First-principles data

Pt7Ga2Sn (100) surface [I4/mmm], 8.1 Å film
functional: r²SCAN+SOC
density of states N(E) averaged over approximately EF ± 0.2 eV: 0.495 states/eV per atom

wurtzite CdSe [P63mc], Be substituting for Cd, 25% Be
functional: DFT-HSE06
calculated maximum gap around the Fermi energy: 1.821 eV
calculated occupied-unoccupied gap: 1.821 eV
experiment: undoped CdSe (P63mc): band gap = 1.7 eV (300 K)

K3Ta2FeO9 [P-3m1], neutral O vacancy defect (next to 1 Fe and 1 Ta), 30-atom cell
functional: DFT-HSE06
calculated maximum gap around the Fermi energy: 1.700 eV
calculated occupied-unoccupied gap: 1.700 eV
net spin magnetic moment per cell: 8 μB
largest local spin magnetic moment μ_spin: 3.281 μB

TeS [P1], Se substituting for S (site 3 of 3), 1 in 12
functional: GW (G0W0@r²SCAN)
calculated maximum gap around the Fermi energy: 1.049 eV
calculated occupied-unoccupied gap: 1.049 eV

TaPtCuZn (110) surface [F-43m], 13.0 Å film
functional: DFT-HSE06
density of states N(E) averaged over approximately EF ± 0.2 eV: 0.415 states/eV per atom

In3Ga5P2As6 [P1], neutral As antisite on the P site (site 1 of 2), 32-atom cell
functional: PBE0
calculated maximum gap around the Fermi energy: 1.460 eV
calculated occupied-unoccupied gap: 1.460 eV

TaW2MoAs6 [Cm], neutral W vacancy defect (8-fold site), 30-atom cell
functional: DFT (LDA)
density of states N(E) averaged over approximately EF ± 0.4 eV: 0.446 states/eV per atom

wurtzite GaP [P63mc], Co substituting for Ga, 1 in 18
functional: DFT (LDA)
calculated maximum gap around the Fermi energy: 0.578 eV
calculated occupied-unoccupied gap: 0.000 eV
experiment: GaP (P63mc): band gap = 2.19 eV (nanostructure, film, 10 K, photoluminescence excitation)

Ti2IrGe2 [C2/m], Zn substituting for Ge (4-fold site), 1 in 12
functional: DFT-HSE06
density of states N(E) averaged over approximately EF ± 0.4 eV: 0.415 states/eV per atom

YHBrI [P-3m1], nanosheet, 3 layers
functional: DFT (LDA)
remark: doubtful
electron affinity (EA): 2.98 eV

CoNiGe [Pmc21]
functional: DFT-r2SCAN
ΔEf: -0.10 eV atom⁻¹

BaAuZnIn (11-20) surface [R3m], 4.5 Å film
functional: DFT-r2SCAN
surface energy: 0.65 J/m2